Computed values

GaTi$_{3}$O (Cmcm)
functional: r2SCAN+rVV10
mass density: 5.72 g/cm3
formation energy with respect to competing phases: -21 meV per atom
atomisation energy per atom: 5.61 eV atom⁻¹
DOS(E$_{F}$): 0.65 per eV per atom

ZnTi$_{3}$B$_{4}$ (P$\bar{6}$m2)
functional: DFT-r2SCAN
current spin polarization P (majority minus minority): 0.00 %
smallest unscreened plasma frequency for any polarisation direction: 1.69 eV
largest plasma energy ħω_p along any direction: 4.66 eV
resistivity–mean free path product: 16.0 10⁻¹⁶ Ω m²
ρλ along the best axis: 11.5 10⁻¹⁶ Ω m²
ρ$_{0λ}$ along the worst transport axis: 80.9 10⁻¹⁶ Ω m²

Zn3BeSe4 (P-43m)
functional: DFT-r2SCAN
κ$_{ph}$,a (300 K, r2SCAN BTE): 15.97 W/(m K)
κ$_{L}$ along b at 300 K (r2SCAN, phonon BTE): 15.97 W/(m K)
phonon thermal conductivity along the c axis at 300 K from r2SCAN Boltzmann transport calculations: 15.97 W/(m K)
MFP below which phonons contribute 50% of κ$_{lat}$ at 300 K (r²SCAN, BTE): 125.0 nm
mean κ$_{lat}$ at 300 K with no phonon–isotope scattering (r2SCAN phonon BTE): 17.24 W/(m K)
four-phonon contribution to the total scattering rate of heat-carrying phonons at 300 K (BTE, r2SCAN): 13.2 %

AuSmAs$_{2}$ (Pnma)
functional: DFT-r2SCAN
B$_{0}$: 77 GPa

PrLiSb (P4/nmm)
functional: DFT-r2SCAN
volume: 25.4 Å^3/atom

LaN (R3m)
functional: DFT-r2SCAN
volume: 18.8 Å^3/atom
expt.: LaN (Fm-3m): volume 18.62 Å³/atom (diffraction)

AuNaP (Cmce)
functional: r2SCAN+rVV10
mass density: 6.53 g/cm3
formation energy with respect to competing phases: 32 meV per atom
atomisation energy per atom: 3.22 eV atom⁻¹

Al$_{2}$ZnGeN$_{4}$ (I$\bar{4}$2m)
functional: DD-RSH-CAM with spin-orbit coupling
theoretical band gap E$_{g}$: 4.87 eV

InAsTe$_{3}$ (P2$_{1}$/m)
functional: r2SCAN+rVV10
MFP below which phonons contribute 50% of κ$_{lat}$ at 300 K (r²SCAN, BTE): 20.9 nm
four-phonon contribution to the total scattering rate of heat-carrying phonons at 300 K (BTE, r2SCAN): 6.5 %
isotope effect P = κ$_{pure}$/κ$_{nat}$ − 1 on the lattice thermal conductivity at 300 K in vdW-corrected r2SCAN: 0.2 %

zinc-blende Ge$_{0.5}$Si$_{0.5}$, temperature: 100
functional: DFT-r2SCAN
phonon thermal conductivity along the c axis at 100 K from r2SCAN Boltzmann transport calculations: 478.79 W/(m K)

HfV2O6 (C2/m)
functional: r2SCAN+U
B$_{0}$: 77 GPa

BeZn$_{2}$O$_{3}$ (Cmc2$_{1}$)
functional: HSE06 with spin-orbit coupling where it matters, at 300 K
hole density-of-states effective mass (HSE06): 2.34 m₀
HSE06 electron DOS mass: 0.34 m₀

GaSn2Bi (I-42d), (100) surface
functional: DFT-r2SCAN
surface energy: 0.55 J/m²

AlScO$_{3}$(01$\bar{1}$2) (R$\bar{3}$)
functional: DFT-r2SCAN
ionisation energy: 5.74 eV

Rb2AgCrCl6 (P-3m1)
functional: DFT-HSE06
theoretical minimum direct energy gap: 3.28 eV

BaAu2Sn2 (P4/nmm), element: Ba
functional: PBEsol, harmonic
softest optical mode frequency at q = 0 in GGA-PBEsol (negative if unstable): -16 1/cm
highest Γ-point phonon frequency without LO-TO splitting (PBEsol): 157 1/cm
PBEsol frequency of the softest cell-doubling mode (negative values denote imaginary modes): -20 1/cm
most negative phonon frequency (PBEsol, 0 if no imaginary modes): -20 1/cm
upper edge of the PBEsol phonon spectrum: 161 1/cm

Ir$_{2}$Pr$_{3}$SrGe$_{6}$ (P6/mmm)
functional: DFT-r2SCAN
mass density: 8.08 g/cm3
formation energy with respect to competing phases: 23 meV per atom
DOS(E$_{F}$): 0.35 per eV per atom

Fe$_{2}$TlCl$_{6}$(1 3 0) (C2/c)
functional: DFT-r2SCAN
surface energy: 0.08 J/m²

Al$_{3}$Sc$_{2}$Y$_{3}$O$_{12}$(1 1 0) (Ia$\bar{3}$d)
functional: DFT-r2SCAN
surface energy: 2.45 J/m²

Zn$_{2}$HgTe$_{3}$ (Imm2), temperature: 300
functional: Boltzmann equation in r2SCAN
mean κ$_{lat}$ at T = 300 K obtained by solving the phonon Boltzmann equation with r2SCAN force constants: 2.28 W/(m K)
minimum principal component of κ$_{ph}$(300 K) from the BTE at the r²SCAN level: 2.00 W/(m K)
κ$_{L}$ anisotropy (max/min) at 300 K from the r²SCAN phonon BTE: 1.39
mode-averaged phonon linewidth normalized by frequency at 300 K with the r2SCAN meta-GGA: 2.3 %
wave-like tunneling fraction of the lattice thermal conductivity at 300 K calculated with r2SCAN: 3.14 %

MnCu$_{4}$Te$_{4}$ (I$\bar{4}$2m)
functional: DFT-PBEsol
average current spin polarisation with electron–phonon scattering alone: 79 %
phonon-limited current spin polarization P, maximized over direction: 80 %
unsigned mean current spin polarisation with phonon scattering alone: 79 %
e-ph-limited resistivity at 300 K, minimised over current direction: 56.28 uOhm cm

PdCuO$_{2}$ (Pmmm)
functional: DFT-r2SCAN
mass density: 7.19 g/cm3
formation energy with respect to competing phases: 47 meV per atom
atomisation energy per atom: 4.08 eV atom⁻¹
DOS(E$_{F}$): 0.28 per eV per atom

orthorhombic CaF$_{2}$
functional: DFT-r2SCAN
B$_{0}$: 85 GPa
expt.: bulk modulus 74.5 GPa (PbCl2 type)

Ag$_{2}$BaSiS$_{4}$ (I222)
functional: DFT-HSE06
minimum vertical separation between the two lowest conduction bands near the CBM (HSE06, up to 5 eV): 1.37 eV

CuPbAsO$_{4}$ (P$\bar{1}$)
functional: AMSET without the carriers' screening of phonons (r2SCAN's bands fitted to HSE06's, with spin-orbit coupling)
Fröhlich scattering fraction for electrons in the impurity-free crystal at 600 K: 98 %
n-type power factor anisotropy at 600 K (AMSET, best-axis peak over worst-axis value at the same doping): 2.1
peak n-type thermoelectric power factor S²σ at 600 K along the most favorable axis, from AMSET: 2.9 μW/(cm K²)
electron conductivity σ$_{n}$ at 600 K (10¹⁹ electrons/cm³, AMSET): 6 S/cm
AMSET-calculated mobility at 600 K for an electron concentration of 10¹⁹ cm⁻³: 3 cm²/Vs

RuBa$_{3}$O$_{6}$ (P2$_{1}$/c)
functional: DFT-r2SCAN
enthalpy of formation: -2.26 eV atom⁻¹

AlK$_{2}$HF$_{4}$ (P4/mmm)
functional: DFT-HSE06
net magnetic moment μ: 0.00 μ_B/atom

Ga$_{2}$CaTe$_{4}$(0 1 1) (Cccm)
functional: DFT-r2SCAN
ionisation energy: 5.77 eV

BiPd$_{4}$Mg$_{3}$ (R$\bar{3}$m)
functional: DFT-r2SCAN
hyperbolic bandwidth: 0.00 eV
CIE 1976 a,b chroma: 8
CIE 1976 lightness (L*): 78
a*: 5
CIELAB b*: 6
minimum plasma frequency over polarization directions: 4.43 eV

Ta$_{2}$Mn$_{4}$O$_{9}$ (P$\bar{3}$c1)
functional: r2SCAN with the gap of HSE06, with independent particles
Im(ñ) of the film at 248 nm: 0.78
refractive index n of the film at 248 nm: 2.47

Bi$_{3}$PbNa$_{4}$(1 1 1) (Pmma)
functional: r2SCAN+rVV10
remark: perhaps lowered by a distortion
surface energy: 0.44 J/m²

Ag2B2SeS3 (C2), temperature: 300
functional: Boltzmann equation in the hybrid HSE06
mean phonon thermal conductivity at 300 K from Boltzmann transport with the HSE06 hybrid functional: 1.81 W/(m K)
HSE06-BTE phonon thermal conductivity at 300 K, minimised over all directions: 1.52 W/(m K)
ratio of maximum to minimum directional lattice thermal conductivity at 300 K from the Boltzmann transport equation with HSE06: 1.29
mode-averaged relative phonon linewidth ⟨Γ/ω⟩ (HSE06 + BTE, 300 K): 3.22 %
κ$_{C}$/(κ$_{P}$ + κ$_{C}$) at 300 K (phonon BTE, HSE06): 10.56 %